Ag2ZnO4 (space group I41/amd, No. 141) by PBEsol -> length of lattice vector a 5.789 angstrom, c-axis lattice parameter 10.88 angstrom
Y3Sc4N7 (space group C2/m), O substituting for N (next to 3 Sc and 3 Y), 7.14% O by r2SCAN -> length of lattice vector a 14.46 angstrom, b-axis length 3.296 angstrom, c-axis lattice parameter 8.107 angstrom, average nearest-neighbor distance at the 6-coordinate dopant site 2.380 angstrom, ΔV/V (per-atom volumes) -0.525 %
HfZrS4 (space group C2/m, No. 12), sheet, 1L nanosheet by HSE06@PBE -> computed band gap Eg 2.23 eV
W2S3Se (space group R3m, No. 160), neutral W vacancy (next to 3 S and 3 Se), 24-atom simulation cell, with respect to the elemental phases by PBE+D3(BJ) -> energy of formation 5.37 eV
Zr5Al2C3 (space group R-3m, No. 166), B-on-C substitution (site 1 of 2), on 1 of 9 sublattice sites by r2SCAN -> length of lattice vector a 3.340 angstrom, c-axis lattice parameter 51.90 angstrom, average nearest-neighbor distance at the 6-coordinate dopant site 2.368 angstrom, ΔV/V (per-atom volumes) 0.939 %
Al2In2P2AsSb (space group Pm) by PET-OMat-S+D3(BJ) (machine-learned potential) -> longitudinal sound velocity vl (polycrystalline) 4.824 km s⁻¹, polycrystalline transverse sound velocity 2.621 km s⁻¹, θD from elastic constants 295.7 K
lanthanum aluminum germanide (space group I41md, No. 109) by LDA -> V/N 22.2 A^3/atom; vs lab value: volume 23.23 Å³/atom (diffraction)
Sn6Ge3Si5 (space group Cm, No. 8) by PBE+D3(BJ)+SOC -> electronic density of states near the Fermi level (within about 0.4 eV) 0.101 states/eV per atom
KNa3H4 (space group Pm-3m) by PBEsol -> θD from elastic constants 438.4 K
CdSb2 (space group Pna21), (100) surface, 22.7 Å film by r2SCAN -> surface energy 0.26 J/m^2
Cd2SbPS6 (space group Cm), sheet, 1 layer by PBE+D3(BJ) -> mean nearest-neighbor separation 2.303 angstrom, z_max − z_min of the atomic positions 3.539 angstrom, length of lattice vector a 6.345 angstrom
Zr3NbN4 (space group I4/mmm, No. 139), O-on-N substitution (site 3 of 4), 12.5% O doping by SCAN -> electronic density of states near the Fermi level (within about 0.4 eV) 0.388 states/eV per atom
SrCu2Sb2 (space group P4/nmm, No. 129) by LDA -> electronic density of states near the Fermi level (within about 0.4 eV) 0.298 states/eV per atom
Li2Sn5 (space group P4/mbm, No. 127), (100) facet, 10.2 Å thick film by PET-MAD-S 1.6 (machine-learned potential) -> surface energy 0.48 J/m^2
Nb2WMoS8 (space group Pmm2), Ta substituting for Nb (site 2 of 2), 1 in 4 by MACE-MPA-0 (machine-learned potential) (remark: doubtful: it includes the strain energy of another functional's geometry) -> substitutional energy -0.17 eV
GeBiSbTe4 (space group R3m), sheet, 2 layers by rev-vdW-DF2 -> mean nearest-neighbor separation 3.007 angstrom, z_max − z_min of the atomic positions 25.11 angstrom, average spacing between adjacent layers 13.94 angstrom